Calculated properties

We ran DFT-r2SCAN on intermetallic CaNiGa2 (No. 63) and found that its B_0 is 67 GPa.
We ran DFT-PBE on spinel Cr2CdO4 (No. 227) and found that its average volume per atom is 11.7 Å³/atom. As measured, it has a volume of 11.34 Å³/atom (diffraction).
We ran r2SCAN+rVV10 on marcasite CrSb2 and found that its maximum on-site magnetic moment is 2.99 Bohr magnetons, its saturation magnetic polarisation J_s is 0.00 T, its absolute value of the spin polarization at E_F is 0.0 % and its lowest energy among non-FM spin configurations, referenced to FM is -67 meV per magnetic atom. As measured, it has an ordered moment of 1.94 μB (for Cr, by neutron diffraction). As measured, CrSb2 (I4/mcm) has a saturation moment per atom of 0.4 μB (saturation moment).
When lithium copper oxide (LiCuO) (No. 139) is calculated with r2SCANh, the calculated minimum direct energy gap is 2.78 eV, the ρ is 4.27 g/cm3 and the E_compound − E_competing phases is -3 meV/atom.
We ran PBEsol+DMFT at 600 K with a fixed double counting, paramagnetic on La2CoRuO6 (R-3) (double counting: fixed, kelvin: 600) and found that its maximum persistent local moment μ_loc (one Cartesian component, paramagnetic DMFT) is 2.7 Bohr magnetons and its largest single-axis instantaneous local moment from dynamical mean-field theory is 2.78 Bohr magnetons.
We ran r2SCAN+rVV10 on 1T-CrTe2 and found that its ΔH_f is -0.36 eV/atom.
We ran DFT-r2SCAN on potassium ruthenium oxide (KRuO3) (No. 194) and found that its average volume per atom is 13.2 Å³/atom.
When HoAg2In (Fm-3m) is calculated with DFT-r2SCAN, the ΔH_f is -0.41 eV/atom.